1. Ca2Au2Pb (No. 127), +1% uniaxial strain along [110]: PBE electronic DOS in a window of about ±0.2 eV centered on the Fermi energy 0.423 states/eV per atom, tension-positive uniaxial stress 0.616 GPa
2. ordered Hf0.5Zr0.5NiAl (No. 38), +1% biaxial strain in the (001) plane: PBEsol unit-cell edge length a 6.929 Å, unit-cell edge length b 11.95 Å, c-axis lattice parameter 6.768 Å, ρ_calc 7.845 g/cm³, average nearest-neighbor distance 2.549 Å, shortest Zr–neighbor distance in the first coordination shell 2.690 Å
3. NiAs-type chromium(II) telluride, -3% biaxial strain in the (0001) plane: HSEsol computed energy gap 0.0 eV [experiment: unstrained CrTe (B8_1 (NiAs type), P63/mmc): band gap 0 eV (metallic, no gap)]
4. ordered Zr0.5Ti0.5SeTe (No. 10): PBEsol electronic DOS in a window of about ±0.2 eV centered on the Fermi energy 0.308 states/eV per atom
5. In2GaAs2Sb (No. 164), -1.6% biaxial strain in the (0001) plane: MACE-MPA-0 (machine-learned potential) strain energy 2.635 meV/atom, average in-plane stress (tensile positive) -1.130 GPa
6. HfTi3O8 (Cmmm), +3% biaxial strain in the (100) plane, other dimensions held: r2SCAN (remark: doubtful) electron effective mass 1.19 m_e
7. Ta2N2PCl (No. 7), +2% biaxial strain in the (010) plane, other dimensions held: PET-MAD-S 1.6 (machine-learned potential) strain energy 12.71 meV/atom, average in-plane stress (tensile positive) 6.692 GPa
8. SnAl2 (No. 58): PBEsol electronic DOS in a window of about ±0.2 eV centered on the Fermi energy 0.479 states/eV per atom
9. antiperovskite Sc3InN (Pm-3m): r2SCAN E_form -1.3 eV atom⁻¹
10. Li2AuSb (No. 216): PBE+D3(BJ) (remark: without LO-TO splitting) highest optical phonon frequency at Γ 323 cm^-1
11. 2H-indium(III) arsenide: PBE volume 30 Å³/atom [experiment: InAs (F-43m): volume 27.79 Å³/atom (diffraction)]
12. strontium zinc tungstate (No. 14): PBEsol shortest W–neighbor distance in the first coordination shell 1.925 Å, maximum distance from W to its first-shell neighbors 1.927 Å